Compound	Symmetry	Case	Theory	Calculated smallest direct gap [eV]	expt.
Pb2ZrTiO6	R3m	-	AM05	2.739	-
HfSiO4	F-43m	-	PBE+rVV10L	4.601	-
Al₃As₂Sb	#156	in the unit cell of Ga₃As₂Sb	PBE0	1.964	-
ordered Ga₀.₅Al₀.₅N	#156	-1% (0001) biaxial strain	GW (G0W0 from PBE)	4.350	-
BN	P63/mmc	+3.6% biaxial strain in the (0001) plane	LDA	3.214	BN (hexagonal (h-BN), P63/mmc): smallest direct gap 6.4 eV (film, 300 K, photocurrent spectroscopy)
ordered In₀.₅Al₀.₅Sb	#115	+2% biaxial strain in (110), no Poisson relaxation	GGA-PBE	0.217	-
SrPbTi₂O₆	#38	-3% (001) biaxial strain	BLYP	2.393	-
anatase titanium dioxide	#141	+3% (001) biaxial strain	r2SCAN0	4.890	unstrained TiO2 (anatase, I41/amd): smallest direct gap 3.5 eV
KYSn₂O₆	#38	under 7.5 GPa pressure	HSE06@PBE	4.593	-
InAlPSb	Pmm2	+3% shear strain between [010] and [100]	HSE06	0.732	-
ordered In₀.₂₅Ga₀.₂₅Al₀.₅N	#111	under 7.5 GPa pressure	HSE06	3.242	-
Be3ZnO3Se	Pm	-1.5% uniaxial strain along [100]	HSE06@PBE	1.399	-
Se	P3121	-	LDA	0.438	smallest direct gap 1.95 eV (at an unstated temperature)
In3GaSe3S	-	sheet	r²SCAN	2.083	-
Ti2Pt2AlP	R3m	-	GW (G0W0 from PBE)	0.908	-
Al4SbAs3	P-43m	+3% uniaxial strain along [001], other dimensions held	GGA-PBEsol	0.648	-